Simulation summary

monoclinic ordered Ge1.5Si1.5N4 (No. 9)
functional: LDA
mean electron mass: 0.40 electron masses

trigonal Al2As3In4N3 (No. 156)
functional: SevenNet-l3i5 (machine-learned potential)
elastic constant C44: 21.74 GPa

InGa2PAs2 (I-4m2)
functional: r2SCAN
computed smallest direct gap: 0.889 eV

hexagonal dinickel phosphide
functional: SevenNet-l3i5 (machine-learned potential)
volume: 11.1 Å³ per atom
measured: volume 11.17 Å³/atom (diffraction)

cubic Co2Sc (No. 227)
functional: r2SCAN
net moment: 0.70 μB per atom

rhombohedral Ba5MnNb4O15 (No. 166)
functional: r2SCAN
largest spin moment on one atom: 4.480 μB

Ti3V2CN4 (R-3m)
functional: revPBE
density of states within about 0.2 eV of the Fermi level: 0.483 states/eV per atom

tetragonal H6HgSr2 (No. 139)
functional: LDA
volume: 12.1 Å³ per atom

Pt3Pb2TeS (R3m)
functional: PBE
remark: doubtful
density of states within about 0.2 eV of the Fermi level: 0.274 states/eV per atom

LaPd2Ge2 (I4/mmm), at 8 GPa
functional: revTPSS
density of states within about 0.2 eV of the Fermi level: 0.518 states/eV per atom

monoclinic AgAs2CrO7 (No. 5)
functional: PBE+U
volume: 13.0 Å³ per atom

WZ indium phosphide
functional: PBE
computed smallest direct gap: 0.521 eV
measured: InP (P63mc): band gap 1.42 eV (nanostructure, 300 K, photoluminescence)